{"formula": "rhombohedral ordered Mg0.8Zn0.2O", "sg": "R-3m, No. 166", "xc": "DFT-PBE", "calculated smallest direct gap [eV]": 3.247}
{"formula": "monoclinic Bi2STe2", "sg": "Cm, No. 8", "xc": "HSE06@PBE", "calculated smallest direct gap [eV]": 0.720, "experimental value": "Bi2STe2 (R-3m): band gap = 0.22 eV (polycrystal, from the Seebeck coefficient against temperature)"}
{"formula": "rhombohedral ordered Sc0.5In0.5N", "sg": "R-3m, No. 166", "xc": "GW (G0W0 from PBEsol)", "calculated smallest direct gap [eV]": 3.369}
{"formula": "Ga2AlAsSb2", "sg": "Imm2", "case": "-2% biaxial strain in the (001) plane", "xc": "DFT (LDA)", "remark": "doubtful: the gap is so narrow that the bands may be crossed or inverted", "calculated smallest direct gap [eV]": 0.123}
{"formula": "Pb7S4Se3", "sg": "R-3m", "case": "R-3m order with 43% unlike pairs", "xc": "DFT-PBEsol", "calculated smallest direct gap [eV]": 0.178}
{"formula": "monoclinic ordered W0.5Mo0.5S0.25Te1.75", "sg": "Pm, No. 6", "case": "uniaxial ε_[100] = +2%, ε⊥ = 0", "xc": "HSE06@PBE", "calculated smallest direct gap [eV]": 1.204}
{"formula": "tetragonal ordered ZnS0.5Se0.5", "sg": "P-4m2, No. 115", "case": "(001)-plane biaxial strain: +2%", "xc": "DFT (LDA)", "calculated smallest direct gap [eV]": 1.505}
{"formula": "trigonal Ga2AlN3", "sg": "P3m1, No. 156", "xc": "DFT-HSE06", "calculated smallest direct gap [eV]": 3.655, "experimental value": "Ga2AlN3 (alloy, P63mc): band gap = 4.09 eV (film, photoluminescence peak)"}